tetragonal Bi1 O6 Rb1 V2 (I-42m) by r²SCAN → lattice constant a 5.447 Å, lattice constant c 7.787 Å, density 7.078 g/cm³, mean distance to the nearest neighbour 2.070 Å
tetragonal N2 Nb1 Ti1 (P4/mmm), -1.6% biaxial strain in the (001) plane by r²SCAN → lattice constant a 3.022 Å, lattice constant c 4.356 Å, density 7.047 g/cm³, mean distance to the nearest neighbour 2.137 Å, shortest distance from Ti to its first shell of neighbours 2.137 Å, longest distance from Ti to its first shell of neighbours 2.178 Å
orthorhombic Ca1 Ir1 La1 Zn1 (Amm2), -0.75% uniaxial strain along [001] by r²SCAN → lattice constant a 4.148 Å, lattice constant b 4.183 Å, lattice constant c 11.30 Å, density 7.398 g/cm³, mean distance to the nearest neighbour 2.826 Å, shortest distance from Ca to its first shell of neighbours 3.076 Å
Hf3NbO8 (Cmmm), +1% uniaxial strain along [001] by r²SCAN → lattice constant a 7.095 Å, lattice constant b 10.05 Å, lattice constant c 3.598 Å, density 9.787 g/cm³, mean distance to the nearest neighbour 2.171 Å, shortest distance from Nb to its first shell of neighbours 2.166 Å
Ni3Sn (Fm-3m), at 4 GPa by r²SCAN → lattice constant a 5.829 Å, density 9.887 g/cm³, mean distance to the nearest neighbour 2.524 Å, shortest distance from Ni to its first shell of neighbours 2.524 Å, longest distance from Ni to its first shell of neighbours 2.524 Å, change in volume -2.042 %; vs measured: Ni3Sn (Fm-3m) at ambient pressure: a = 5.98 Å (diffraction)
Nb3Ru6Ti2Al (Immm) by r²SCAN → lattice constant a 4.383 Å, lattice constant b 6.197 Å, lattice constant c 13.18 Å, density 9.349 g/cm³, mean distance to the nearest neighbour 2.677 Å
cubic Bi1 N2 Sb1 Sr6 (Fm-3m) by r²SCAN → lattice constant a 10.42 Å, density 5.186 g/cm³, mean distance to the nearest neighbour 2.822 Å
tetragonal Co1 Pd5 Si3 (I-4m2) by r²SCAN → lattice constant a 3.966 Å, lattice constant c 16.80 Å, density 8.491 g/cm³, mean distance to the nearest neighbour 2.404 Å
triclinic C8H16N2O8S2 (P-1) by r2SCAN+D3(BJ) → lattice constant a 5.234 Å, lattice constant b 6.473 Å, lattice constant c 10.25 Å, density 1.729 g/cm³, mean distance to the nearest neighbour 1.143 Å, shortest distance from N to its first shell of neighbours 1.024 Å; vs measured: a = 5.254, b = 6.59, c = 10.342 Å (single crystal, 125 K, single-crystal X-ray diffraction, on the paper's own axes)
trigonal Mg2 O3 V1 (P-3m1) by r²SCAN (remark: doubtful: a missing or small moment may come from starting with too little spin, or none) → lattice constant a 2.874 Å, lattice constant c 7.577 Å, density 4.521 g/cm³, mean distance to the nearest neighbour 2.064 Å
SbNS2F6 (C2/m), at 1 GPa by HSE06+D3 → lattice constant a 9.570 Å, lattice constant c 5.262 Å, density 3.167 g/cm³, mean distance to the nearest neighbour 1.768 Å; vs measured: SbNS2F6 (C2/m): a = 9.74, b = 6.644, c = 5.334 Å (single crystal, 183.2 K, single-crystal X-ray diffraction, on the paper's own axes)
trigonal In3 Ni4 Sb1 Sn2 (P3m1), -3.6% biaxial strain in the (0001) plane by r²SCAN → lattice constant a 3.961 Å, lattice constant c 13.29 Å, density 8.629 g/cm³, mean distance to the nearest neighbour 2.546 Å, shortest distance from Sb to its first shell of neighbours 2.589 Å, longest distance from Sb to its first shell of neighbours 2.615 Å